Simulation summary

delafossite CuInO2 (R-3m); r²SCANh (remark: without LO-TO splitting); maximum zone-center phonon frequency (no LO-TO splitting) 685 cm^-1; vs experiment: highest zone-centre phonon = 678 cm⁻¹ (3-layer polytype, powder, Raman)
Tb4GaSbS9 (Aea2); vdW-DF2; unit-cell edge length a 13.922 Å; lattice parameter b 14.336 Å; c 14.545 Å; vs experiment: a = 13.53, b = 13.85, c = 14.05 Å (293 K, diffraction, on the paper's own axes)
InI (Cmcm), on the r2SCAN+rVV10 structure; HLE17; calculated min. direct gap 1.92 eV
cubic NaClO3; PET-MAD (a learned potential that was trained on r²SCAN), at its own relaxed structure and not DFT's; formation energy from the elements -0.74 eV atom⁻¹; vs experiment: formation enthalpy = -365.8 kJ/mol (298 K)
W18O49 (P2/m); BEEF-vdW; volume 13.6 Å³/atom; vs experiment: volume = 13.16 Å³/atom (diffraction)
Sr2CuO2Cl2 (I4/mmm); r²SCAN+rVV10; unit-cell edge length a 3.947 Å; c 15.573 Å; vs experiment: a = 3.972, c = 15.613 Å (K2NiF4-type body-centred tetragonal, 300 K, neutron diffraction)
CsSmCdSe3 (Cmcm); revTPSS; volume 32.7 Å³/atom; vs experiment: volume = 31.66 Å³/atom (153 K, diffraction)
BaFeF4 (Cmc21); revPBE+D3; formation energy from the elements -2.86 eV atom⁻¹